Computed values

1. Y-Au-Al compound Y<sub>2</sub>Au<sub>3</sub>Al<sub>5</sub> (Cmc2<sub>1</sub>): r²SCAN ΔH<sub>f</sub> -0.72 eV atom⁻¹
2. rubidium barium magnesium hydride Rb<sub>3</sub>BaMg<sub>2</sub>H<sub>9</sub> (P-3m1): r²SCAN ΔH<sub>f</sub> -0.33 eV atom⁻¹
3. Mg-Zr compound Mg<sub>3</sub>Zr<sub>5</sub> (Pmm2): r²SCAN ΔH<sub>f</sub> 0.04 eV atom⁻¹
4. Cs3NdCr3O12 (C2/c): r²SCAN ΔH<sub>f</sub> -2.33 eV atom⁻¹
5. C<sub>16</sub>H<sub>14</sub>Cr<sub>2</sub>O<sub>4</sub>Se (C2/c): r2SCAN+rVV10 ΔH<sub>f</sub> -0.22 eV atom⁻¹
6. Ca-La-Ni-Pt compound CaLa<sub>2</sub>Ni<sub>6</sub>Pt<sub>3</sub> (R-3m): r²SCAN ΔH<sub>f</sub> -0.49 eV atom⁻¹
7. LiBa2AgP2 (P-6m2): r2SCAN+rVV10 ΔH<sub>f</sub> -1.00 eV atom⁻¹
8. manganese platinum oxide Mn<sub>2</sub>Pt<sub>2</sub>O<sub>7</sub> (Fd-3m): r2SCAN+U ΔH<sub>f</sub> -1.26 eV atom⁻¹
9. calcium silver germanide CaAgGe (Pnma): r²SCAN ΔH<sub>f</sub> -0.53 eV atom⁻¹
10. cesium titanium telluride Cs<sub>2</sub>TiTe<sub>3</sub> (Cmcm): r2SCAN+rVV10 ΔH<sub>f</sub> -1.15 eV atom⁻¹
11. Ta-W-Mo compound Ta<sub>4</sub>W<sub>2</sub>Mo<sub>3</sub> (P-3m1): r²SCAN ΔH<sub>f</sub> -0.15 eV atom⁻¹
12. Li<sub>2</sub>SeO<sub>4</sub>·H<sub>2</sub>O (P2<sub>1</sub>): r²SCAN ΔH<sub>f</sub> -1.41 eV atom⁻¹; vs measured: formation enthalpy = -1419 kJ/mol for Li2H2SeO5, or -1.471 eV/atom (298.15 K, National Bureau of Standards evaluation of thermochemical measurements)
13. Ag2 F1 O1 (Imma): r²SCAN ΔH<sub>f</sub> -0.58 eV atom⁻¹
14. scandium palladium silicide Sc<sub>2</sub>PdSi (P2<sub>1</sub>/m): r²SCAN ΔH<sub>f</sub> -0.86 eV atom⁻¹
15. Ag1 In1 O5 Se1 (C2/c): r²SCAN ΔH<sub>f</sub> -0.94 eV atom⁻¹
16. Cl6 Mn1 Rb1 Sb1 (P312): r2SCAN+U+rVV10 ΔH<sub>f</sub> -1.48 eV atom⁻¹
17. potassium radium uranium oxide K<sub>4</sub>RaU<sub>3</sub>O<sub>12</sub> (R-3m): r²SCAN ΔH<sub>f</sub> -3.01 eV atom⁻¹
18. lithium scandium palladium germanide LiScPdGe (F-43m): r²SCAN ΔH<sub>f</sub> -0.79 eV atom⁻¹
19. tetragonal NiFe2U (P4/mmm, no. 123): r²SCAN ΔH<sub>f</sub> 0.01 eV atom⁻¹
20. strontium scandium phosphide Sr<sub>2</sub>ScP<sub>2</sub> (Ibam): r2SCAN+rVV10 ΔH<sub>f</sub> -1.25 eV atom⁻¹
21. Br5 C2 Ce2 La2 (C2/m): r2SCAN+rVV10 ΔH<sub>f</sub> -1.65 eV atom⁻¹
22. Sn2ClF3 (P213): r²SCAN ΔH<sub>f</sub> -2.12 eV atom⁻¹
23. Ta-Pd compound Ta<sub>2</sub>Pd (Fmmm): r²SCAN ΔH<sub>f</sub> -0.23 eV atom⁻¹
24. yttrium copper rhodium oxide YCu<sub>3</sub>Rh<sub>4</sub>O<sub>12</sub> (Im-3): r²SCAN ΔH<sub>f</sub> -1.25 eV atom⁻¹